{"formula": "ScMg8", "sg": "Cmcm", "xc": "r2SCAN meta-GGA", "theoretical density [g/cm^3]": 1.95, "E_compound − E_competing phases [meV per atom]": 6, "cohesion energy [eV atom⁻¹]": 1.98, "D(E_F) [per eV per atom]": 0.56}
{"formula": "La2NiTiO6", "sg": "P21/c", "xc": "PBEsol, quasi-harmonic to first order", "orientationally averaged linear TEC α at T = 300 K (GGA-PBEsol) [ppm/K]": 7.7, "average α_L (PBEsol, 300–1000 K) [ppm/K]": 9.0, "Grüneisen γ (PBEsol, 300 K)": 1.32, "thermal pressure coefficient αK_T at 300 K (PBEsol) [MPa/K]": 3.76}
{"formula": "Sc2Mg3Ni2", "sg": "Cmmm", "xc": "r2SCAN meta-GGA", "r2SCAN λ⟨ω²⟩ with spin-orbit correction where applied [meV²]": 122, "α²F-weighted log-average phonon energy from r2SCAN, including any correction for SOC [meV]": 16.0, "thermodynamic critical field μ₀H_c(T = 0 K) [mT]": 0}
{"formula": "Ba2Zr7O16", "sg": "R-3", "xc": "r2SCAN meta-GGA", "theoretical density [g/cm^3]": 5.89, "E_compound − E_competing phases [meV per atom]": 34, "cohesion energy [eV atom⁻¹]": 7.22}
{"formula": "Co8Ge", "sg": "I4/mmm", "xc": "r2SCAN meta-GGA", "ΔH_f [eV atom⁻¹]": 0.03}
{"formula": "Gd7Ni2Te2", "sg": "Imm2", "xc": "HSE06 hybrid DFT", "theoretical bandgap energy [eV]": 0.00}
{"formula": "ZrTe2O8", "sg": "C2/c", "case": "temperature: 300, carriers: electrons, doping: 19", "xc": "AMSET in r²SCAN with spin-orbit coupling", "electron mobility at 300 K (AMSET) [cm²/(V s)]": 105, "AMSET thermopower at n = 10¹⁹ cm⁻³ and T = 300 K [μV/K]": -166, "AMSET power factor at 300 K and optimal electron doping [μW/(cm K²)]": 3.9}
{"formula": "Y2MoO6", "sg": "C2/c", "xc": "r²SCAN+U+rVV10", "remark": "without LO-TO splitting", "highest optical phonon frequency at Γ [cm-1]": 875}
{"formula": "triiron aluminide", "sg": "Fm-3m", "case": "u: 2.5, j: 0.1, double counting: fixed, bands: r2scan, kelvin: 600", "xc": "r²SCAN+DMFT at 600 K with U = 2.5 eV, J = 0.1 eV and a fixed double counting", "resistivity change with the assumed scattering rate scaled by 0.1 [%]": 61}
{"formula": "Li2MoBr6", "sg": "R-3", "xc": "r²SCAN+U+rVV10", "theoretical density [g/cm^3]": 4.27, "E_compound − E_competing phases [meV per atom]": 32}
{"formula": "erbium monosilicide", "sg": "Cmcm", "xc": "optB86b-vdW", "remark": "4f levels left out", "theoretical bandgap energy [eV]": 0.00}
{"formula": "gadolinium molybdate", "sg": "C2/c", "xc": "r²SCAN+U", "remark": "the magnetic order is undecided", "site magnetic moment (max.) [μB]": 6.88, "net magnetization [T]": 0.70, "energy of the lowest non-ferromagnetic order relative to the ferromagnetic state [meV per magnetic atom]": 0.0}
{"formula": "MoIr2", "sg": "Immm", "xc": "r²SCAN, from the optical spectrum", "Drude plasma frequency [eV]": 6.72}
{"formula": "LuPdSn", "sg": "P-62m", "xc": "linear response in r²SCAN", "total EPC strength": 0.38}
{"formula": "Mo7B3", "sg": "P63mc", "xc": "r2SCAN meta-GGA", "theoretical density [g/cm^3]": 9.27, "E_compound − E_competing phases [meV per atom]": 74, "cohesion energy [eV atom⁻¹]": 6.04, "D(E_F) [per eV per atom]": 0.61}
{"formula": "SiTe", "sg": "Cmc21", "xc": "vdW-DF-cx", "theoretical bandgap energy [eV]": 0.40, "experimental value": "SiTe (amorphous): optical gap 1.24 eV (mobility edge to mobility edge transition, pump-probe reflectivity)"}
{"formula": "MgBe2Se3", "sg": "Cc", "xc": "AMSET without the carriers' screening of phonons (r²SCAN's bands fitted to HSE06's, with spin-orbit coupling)", "POP share of the total electron scattering rate at 900 K (pure crystal) [%]": 97, "thermoelectric power factor (PF) anisotropy ratio, best/worst axis, with electron doping optimised for the best axis (AMSET, T = 900 K)": 1.3, "AMSET power factor at 900 K and optimal electron doping along the most favourable axis [μW/(cm K²)]": 15.3, "electron conductivity σ_n at 900 K (10¹⁹ electrons/cm³, AMSET) [S/cm]": 33, "μ_e (n = 10¹⁹ cm⁻³, 900 K, AMSET) [cm²/(V s)]": 21}
{"formula": "Ba2PdSn3", "sg": "Fmmm", "xc": "r2SCAN meta-GGA", "bulk modulus K [GPa]": 43}
{"formula": "V3Re", "sg": "Fm-3m", "xc": "r2SCAN meta-GGA", "remark": "the magnetic order is undecided", "magnetic moment [Bohr magnetons per atom]": 0.05}
{"formula": "NaLa2OsO6", "sg": "P21/c", "xc": "r2SCAN meta-GGA", "volume per atom [Å³/atom]": 13.5, "experimental value": "volume 13.38 Å³/atom (294 K, diffraction)"}
{"formula": "AgAl3As2Se2", "sg": "P-4m2", "xc": "HSE06 hybrid DFT", "lattice thermal conductivity κ_a at 300 K (Boltzmann transport, HSE06 hybrid functional) [W/(m·K)]": 4.14, "lattice thermal conductivity along the b axis at 300 K from the Boltzmann transport equation with HSE06 [W/(m·K)]": 4.14, "κ_L,c (300 K, BTE, HSE06) [W/(m·K)]": 1.36, "HSE06 BTE mean free path Λ_50 at 50% thermal conductivity accumulation at 300 K [nm]": 16.9, "HSE06-BTE average κ_lat at 300 K with no isotope scattering [W/(m·K)]": 3.23, "fractional four-phonon scattering rate Γ_4/Γ_tot of heat-carrying phonons at 300 K from the HSE06 Boltzmann transport equation (BTE) [%]": 21.4}
{"formula": "Ba3Pd6In5", "sg": "Immm", "xc": "linear response in PBEsol, with spin-orbit coupling", "electron-phonon coupling constant λ including spin-orbit coupling": 0.47}
{"formula": "ordered MgTe0.5Se0.5", "sg": "R3m", "xc": "DD-RSH-CAM with spin-orbit coupling", "theoretical bandgap energy [eV]": 3.05}
{"formula": "HfTa3Ga2", "sg": "P-6m2", "xc": "r2SCAN meta-GGA", "ΔH_f [eV atom⁻¹]": -0.26}
{"formula": "YNiC", "sg": "P42/mmc", "xc": "r2SCAN meta-GGA", "volume per atom [Å³/atom]": 15.1}
{"formula": "MgFeGaO4", "sg": "P4122", "case": "temperature: 300", "xc": "r²SCAN+U", "remark": "without scattering by spins", "largest principal value of the r2SCAN+U BTE lattice thermal conductivity tensor at 300 K [W/(m·K)]": 28.57, "r2SCAN+U BTE mean phonon thermal conductivity at 300 K neglecting phonon-isotope scattering [W/(m·K)]": 28.36, "κ_L along a at 300 K (BTE, r2SCAN+U) [W/(m·K)]": 27.84, "lattice contribution to the thermal conductivity along b at 300 K (Peierls–Boltzmann equation, r2SCAN with a Hubbard U correction) [W/(m·K)]": 27.84, "phonon thermal conductivity in the c direction at 300 K from the BTE with r2SCAN+U force constants [W/(m·K)]": 28.57}
{"formula": "Sb2AsTe", "sg": "P-3m1", "xc": "r²SCAN+rVV10, with independent particles", "film extinction coefficient at 248 nm": 2.12, "Re(ñ) of the film at 248 nm": 1.05}
{"formula": "Pd4Se", "sg": "P-421c", "xc": "r2SCAN meta-GGA", "v_F (rms) [10⁵ m/s]": 3.05, "ħω_p,a [eV]": 2.75, "unscreened plasma frequency along b [eV]": 2.75, "c-axis plasma frequency [eV]": 2.29}
{"formula": "In2Ga4O9", "sg": "P-3c1", "xc": "Boltzmann equation in r²SCAN", "relative coherence contribution to the lattice thermal conductivity at 300 K (BTE, r2SCAN) [%]": 10.04, "ratio of maximum to minimum directional lattice thermal conductivity at 300 K from the Boltzmann transport equation with the r2SCAN functional": 1.37, "lowest directional κ_L at 300 K (r2SCAN) [W/(m·K)]": 6.35, "average relative linewidth ⟨Γ/ω⟩ at 300 K from the r2SCAN phonon Boltzmann equation [%]": 2.33, "directionally averaged lattice thermal conductivity κ_L at 300 K from the r2SCAN phonon BTE [W/(m·K)]": 7.13}
{"formula": "lithium yttrium molybdate", "sg": "I-4", "xc": "r2SCAN meta-GGA", "volume per atom [Å³/atom]": 12.2, "experimental value": "LiYMo2O8 (P-1): volume 13.00 Å³/atom (diffraction)"}
{"formula": "ScTa5C5", "sg": "C2/m", "xc": "r²SCAN, for the best-conducting or the mean polarisation", "remark": "above a zero of ε1 at 1.23 eV that is too damped to count", "first plasmon energy E_p (best-conducting or mean polarisation) [eV]": 22.89}
{"formula": "Gd3YO6", "sg": "R-3", "xc": "Boltzmann equation in r²SCAN", "remark": "without scattering by spins", "ratio of maximum to minimum directional lattice thermal conductivity at 300 K from the Boltzmann transport equation with the r2SCAN functional": 1.10, "lowest directional κ_L at 300 K (r2SCAN) [W/(m·K)]": 9.50, "directionally averaged lattice thermal conductivity κ_L at 300 K from the r2SCAN phonon BTE [W/(m·K)]": 10.13}